Simulation summary

NaCl-type BaS, (110) biaxial strain, ε = -1.6% / hybrid DFT (HSE06) / calculated lowest direct bandgap 3.167 eV [expt.: unstrained BaS (NaCl structure, Fm-3m): smallest direct gap = 3.94 eV (2 K, at X)]
ZnO in F-43m / GW (G0W0 from PBE) / calculated lowest direct bandgap 1.797 eV [expt.: band gap = 3.27 eV (zinc blende)]
GaAl2N3 in I-4m2 / DFT-PBEsol / calculated lowest direct bandgap 3.162 eV [expt.: GaAl2N3 (alloy, P63mc): band gap = 4.87 eV (film, optical transmittance and reflectance)]
antifluorite Na2Se in Fm-3m / hybrid DFT (HSE06) / calculated lowest direct bandgap 3.020 eV
AlGa₂P₃ in I4̄m2, at the lattice parameters of In₂AlP₃ / hybrid DFT (HSE06) / calculated lowest direct bandgap 1.853 eV
γ-CuBr in F-43m, at 2 GPa / GW (G0W0 from PBE) / calculated lowest direct bandgap 1.378 eV [expt.: CuBr (cubic, F-43m) at ambient pressure: band gap = 2.94 eV (293 K)]
MgO in Fm-3m, -1.6% uniaxial strain along [001] / rev-vdW-DF2 / calculated lowest direct bandgap 4.658 eV [expt.: unstrained MgO (Fm-3m): band gap = 7.7 eV (approximate)]
3C-SiC, +1% biaxial strain in (001), no Poisson relaxation / DFT-PBEsol / calculated lowest direct bandgap 4.409 eV [expt.: unstrained SiC (cubic, F-43m): smallest direct gap = 6.0 eV (300 K)]
NaYS2 in R-3m / SCAN / calculated lowest direct bandgap 3.546 eV
Cs2HgO2 in I4/mmm / PBE0@PBE / calculated lowest direct bandgap 4.535 eV
hexagonal GaN, (0001) biaxial strain, ε = +1.5% / GW (G0W0 from PBE) / calculated lowest direct bandgap 2.878 eV [expt.: unstrained GaN (P63mc): band gap = 3.39 eV (bulk)]
B3N2As in I-4m2 / GFN1-xTB (tight binding) / calculated lowest direct bandgap 3.420 eV